Calculated properties

ScBN2 (space group P3m1)
functional: HSE06
calculated energy band gap: 3.18 eV

monoclinic ReW₃ (space group P2/m)
functional: r2SCAN
calculated energy band gap: 0.00 eV
experiment: ReW3 (A15, Pm-3n): band gap = 0 eV (a metal, no gap)

tetragonal GaAlSc₄N₆ (space group P4/mmm), superlattice with a 1 + 1 repeat
functional: PBEsol
calculated energy band gap: 0.21 eV

Hg2TeSe (space group P3m1), 4 + 4 superlattice
functional: PBE
calculated energy band gap: 0.00 eV

wurtzite AlP (space group P63mc)
functional: PBE
calculated energy band gap: 1.96 eV
experiment: AlP (zincblende, F-43m): band gap = 2.45 eV (298 K, indirect)

GaSe, sheet, two monolayers stacked with a 180° twist, selenium above selenium
functional: r2SCAN
calculated energy band gap: 2.12 eV

trigonal ZrHfCN (space group P3m1), superlattice with a 2 + 2 repeat
functional: r2SCAN
calculated energy band gap: 0.00 eV

trigonal NbYBe₂Si₂ (space group P3̄m1)
functional: PBE
calculated energy band gap: 0.00 eV

cubic TaKO₃ (space group Pm3̄m)
functional: PBE
calculated energy band gap: 2.16 eV
experiment: band gap = 3.5 eV (perovskite)

In2PAs (space group P-4m2)
functional: PBEsol
remark: doubtful: the gap is so narrow that the bands may be crossed or inverted
calculated energy band gap: 0.06 eV

GaInS₂, sheet
functional: HSE06
calculated energy band gap: 2.99 eV

trigonal ZnHgTe₂ (space group P3m1)
functional: PBE
remark: doubtful: the gap is so narrow that the bands may be crossed or inverted
calculated energy band gap: 0.13 eV

trigonal GaScIn₂N₄ (space group P3m1), superlattice with a 1 + 1 repeat
functional: GW (G0W0 from PBEsol)
calculated energy band gap: 1.61 eV

orthorhombic In₂Li₄SbAs (space group Pmma), superlattice with a 2 + 2 repeat
functional: PBEsol
calculated energy band gap: 0.00 eV

Ga₂SeS, sheet, 180°-twisted bilayer with S in the hollow position
functional: HSE06@PBE
calculated energy band gap: 2.47 eV

MoSe2, sheet, two layers, turned 180°, Se over Se
functional: HSE06@PBE
calculated energy band gap: 1.94 eV

trigonal FeCrCN (space group P3m1), superlattice with a 1 + 1 repeat
functional: r2SCAN
calculated energy band gap: 0.00 eV

MoSSe, sheet, two monolayers stacked with a 180° twist, sulfur above selenium
functional: HSE06
calculated energy band gap: 1.60 eV

trigonal MoWS₂Te₂ (space group P3m1)
functional: GW (G0W0 from LDA)
calculated energy band gap: 0.79 eV

MoSeTe, sheet, two monolayers stacked with a 180° twist, selenium above tellurium
functional: PBE+D3(BJ)
calculated energy band gap: 0.76 eV

trigonal Al₂GaInN₄ (space group P3m1), superlattice with a 2 + 2 repeat
functional: HSE06@PBE
calculated energy band gap: 2.03 eV

PbI₂, sheet, double layer, interlayer rotation 180°, I over a subsurface I site
functional: LDA
calculated energy band gap: 2.22 eV

ZrSSe, sheet, two monolayers stacked with a 180° twist, selenium above zirconium
functional: HSE06
calculated energy band gap: 1.23 eV

monoclinic NaRbH₂O₂ (space group Pm)
functional: PBEsol
calculated energy band gap: 2.57 eV

monoclinic PtSnPd₂Te₄ (space group Pm), superlattice with a 1 + 1 repeat
functional: LDA
calculated energy band gap: 0.00 eV

GaAlO3 (space group Cm)
functional: PBE0@PBE
calculated energy band gap: 5.84 eV
experiment: GaAlO3 (alloy, R-3c): band gap = 6.45 eV (film, XPS energy-loss onset)

tetragonal Zn₄SSeTe₂ (space group P4mm)
functional: LDA
calculated energy band gap: 0.00 eV

InSe, sheet, two monolayers stacked with a 180° twist, selenium above indium
functional: HSE06
calculated energy band gap: 1.84 eV

orthorhombic Hf₂GeSiO₈ (space group Cmmm)
functional: SCAN
calculated energy band gap: 2.19 eV

3R-WSe₂
functional: HSE06@PBE
calculated energy band gap: 1.29 eV
experiment: WSe2 (P63/mmc): band gap = 1.2 eV (indirect)

hexagonal TiHf (space group P6̄m2), superlattice with a 3 + 3 repeat
functional: SCAN
calculated energy band gap: 0.00 eV

HgAl2S4 (space group I-4)
functional: PBE
calculated energy band gap: 2.25 eV